| Formula | Symmetry | Case | observed | Method | Remark | Calculated band gap [eV] |
|---|---|---|---|---|---|---|
| K$_{2}$CdZnF$_{6}$ | Fm$\bar{3}$m, No. 225 | on the lattice of Rb2CdZnF6 | - | HSE | - | 5.4 |
| Cd5SSeTe3 | R3m | R3m ordered phase, 21% dissimilar pairs | - | GGA-PBEsol | doubtful: the gap is so narrow that the bands may be crossed or inverted | 0.1 |
| Ta$_{8}$Co | I4/mmm, No. 139 | -1% biaxial strain in the (001) plane | - | HSE | - | 0.0 |
| Sr$_{2}$In$_{2}$O$_{2}$S$_{3}$ | C2/m, No. 12 | - | - | HSE | - | 2.9 |
| SnSe$_{2}$ (tin diselenide) | R$\bar{3}$m, No. 166 | on the lattice of PtSe2 | unstrained SnSe2 (phase not stated): band gap 1.0 eV (single crystal, indirect) | LDA | - | 0.0 |
| CClN | I4mm | at 3 GPa | - | vdW-DF3-opt2 | - | 4.3 |
| CaBr$_{2}$ (calcium bromide) | R$\bar{3}$m, No. 166 | on the lattice of SrBr2 | - | LDA | - | 3.9 |
| BaSrZn$_{6}$In | P$\bar{3}$m1, No. 164 | P-3m1 order with 100% unlike pairs | - | vdW-DF3-opt1 | - | 0.0 |
| NiGe$_{2}$ (nickel digermanide) | C2/m, No. 12 | - | - | HSE | - | 0.0 |
| PtAsS | P213 | - | - | GGA-PBEsol | - | 0.0 |
| Sn$_{2}$Ge$_{2}$SeTe$_{3}$ | Pm, No. 6 | +1.6% uniaxial strain along [010] | - | r2SCAN+rVV10 | - | 0.5 |
| Mg$_{4}$CoCu$_{3}$ | P4/mmm, No. 123 | - | - | PBEsol+DMFT | - | 0.0 |
| Ge$_{2}$N$_{2}$O | Cmc2$_{1}$, No. 36 | +2.25% shear strain between [100] and [010] | - | HSE | - | 4.5 |
| VSn2PtSe8 | P3m1 | -1.6% uniaxial strain along [0001] | - | HSE | - | 0.0 |
| Ti$_{2}$Mo$_{8}$AlNi | P$\bar{1}$, No. 2 | at 9 GPa | - | GGA-PBEsol | - | 0.0 |
| Pb$_{3}$Sn$_{2}$HgSe$_{6}$ | C2/m, No. 12 | - | - | HSE | doubtful | 0.5 |
| scheelite-type zirconium silicate | - | +1.5% biaxial strain in the (110) plane | unstrained ZrSiO4 (phase not stated): band gap 6.5 eV | HSE | - | 5.9 |
| C$_{12}$H$_{8}$O$_{2}$S | C2/c, No. 15 | at 0.5 GPa | - | rVV10 | - | 2.7 |
| PdAl2F8 | C2/m | - | - | HSE12s | doubtful: a missing or small moment may come from starting with too little spin, or none | 3.0 |
| α-tin monosulfide | Pnma, No. 62 | +0.8% biaxial strain in the (001) plane | unstrained SnS (alpha-SnS, orthorhombic Pnma): band gap 1.05 eV | LC-ωPBE | - | 5.4 |
| NbMnNiAl | F$\bar{4}$3m, No. 216 | - | - | r2SCAN+rVV10 | - | 0.0 |
| InAl$_{2}$As$_{3}$ | Cm, No. 8 | Cm order | - | GGA-PBEsol | - | 1.0 |
| AgCuIn$_{2}$Se$_{2}$Te$_{2}$ | C2, No. 5 | - | - | r2SCANh | - | 0.7 |
| Rb$_{2}$SbSeCl$_{5}$ | I4mm, No. 107 | +3.38% shear strain between [110] and [001] | - | GGA-PBEsol | - | 0.0 |